Sn<sub>4</sub>S<sub>2</sub>SeTe (space group Pmmm) was studied in GGA-PBEsol, where its energy of formation equals -0.4 eV/atom.
Within PBE+D3(BJ), TiSeTe (space group Pm) is found to have a density of 5.987 g/cm³, a mean distance to the nearest neighbour of 2.607 Å, a lattice constant a of 6.200 Å, a lattice constant b of 3.555 Å, a lattice constant c of 13.03 Å and a β of the conventional cell of 100.5 °. In experiments on TiSeTe (CdI2 type, P-3m1), the density is 5.79 g/cm³ (X-ray diffraction).
Within RPBE, an ultrathin sheet of CdMg<sub>3</sub>O<sub>4</sub> (remark: doubtful) is found to have an ionization energy of 4.7 eV.
InGaPSb (space group R3m) (-1.6% uniaxial strain along [0001]) was studied in WC, where its density of states within about 0.2 eV of the Fermi level equals 0.145 states/eV per atom.
Within r²SCAN+SOC, Cd3GaN (space group Pm-3m) is found to have a volume of 19 Å³/atom.
Within LDA, Ca<sub>2</sub>SnTiO<sub>6</sub> (space group Pmm2) is found to have a calculated smallest direct gap of 3.183 eV.
HfZr2TiO8 (space group Cm) was studied in r²SCAN, where its shortest distance from Ti to its first shell of neighbours equals 1.924 Å and its longest distance from Ti to its first shell of neighbours equals 2.017 Å.
YSc<sub>3</sub>InN<sub>5</sub> (space group R3m) was studied in r²SCAN, where its static permittivity equals 48.
Ti<sub>2</sub>CTe<sub>2</sub> (space group I4/mmm) was studied in rVV10, where its calculated band gap equals 0.0 eV.
WMoCo<sub>6</sub> (space group P-6m2) was studied in PET-OMat-S (machine-learned potential), where its bulk modulus equals 242 GPa.
cubic SrRuO<sub>3</sub> (space group Pm-3m) (at 10 GPa) was studied in GGA-PBE, where its net moment equals 0.3 μB/atom. In the lab, SrRuO3 (orthorhombic distorted perovskite (GdFeO3 type), Pnma) at ambient pressure shows a saturation moment per atom of 0.28 μB (high-field magnetization).
B<sub>2</sub>AsSb (space group P3m1) (biaxially strained by -2.4% in the (0001) plane) was studied in PET-OMAD-S (machine-learned potential), where its volume equals 15 Å³/atom.
Sr<sub>2</sub>WMoO<sub>6</sub> (space group Fm-3m) was studied in LAK (remark: doubtful), where its spin polarisation near the Fermi level equals -96.37 %.
CoZn<sub>5</sub>O<sub>6</sub> (space group P3m1) ((0001)-plane biaxial strain: +2%, cell clamped out of plane) was studied in GGA-PBEsol, where its net moment equals 0.3 μB/atom.
CuV2S4 (space group Fd-3m) (at 6 GPa) was studied in GGA-PBEsol, where its volume equals 15 Å³/atom.
NaFeNb<sub>2</sub>O<sub>6</sub> (space group P4/mmm) was studied in MACE-MPA-0 (machine-learned potential), where its bulk modulus equals 182 GPa.
3R-CaSi<sub>2</sub> (biaxially strained by -1.2% in the (0001) plane) was studied in PET-OMat-S (machine-learned potential), where its volume equals 22 Å³/atom. Measurements on unstrained CaSi2 (P-3m1) find a volume of 22.25 Å³/atom (diffraction).
AsTaO4 (space group Cmmm) was studied in GGA-PBEsol, where its lowest optical phonon at the zone centre (negative if imaginary) equals -225.1 cm⁻¹.
Within GGA-PBE, W<sub>2</sub>MoGeSi<sub>5</sub> (space group Cm) (ε_[010] = -3%, uniaxial) is found to have a longest distance from Mo to its first shell of neighbours of 2.717 Å and a mean transverse strain of 0.483 %.
Within PBE+D3(BJ), In<sub>3</sub>GaTe<sub>2</sub>Se<sub>2</sub> (space group P3m1) (biaxially strained by +0.5% in the (0001) plane) is found to have a lattice constant a of 4.130 Å, a lattice constant c of 16.68 Å, a density of 5.576 g/cm³, a mean distance to the nearest neighbour of 2.696 Å, a shortest distance from Ga to its first shell of neighbours of 2.619 Å and a longest distance from Ga to its first shell of neighbours of 2.699 Å.
Within rSCAN, HfNF (space group F-43m) is found to have a mean electron mass of 1.16 m_e.
Cu<sub>6</sub>InBi (space group Pmm2) (biaxially strained by -1.5% in the (001) plane) was studied in GGA-PBE, where its volume equals 15 Å³/atom.
In4AlGaSe3S3 (space group Cm) (-2% biaxial strain in the (001) plane) was studied in LDA, where its mean electron mass equals 0.25 m_e.
Within LDA, NiCl<sub>2</sub> (space group C2/m) (remark: not the ground state) is found to have a net moment of 0.0 μB/atom.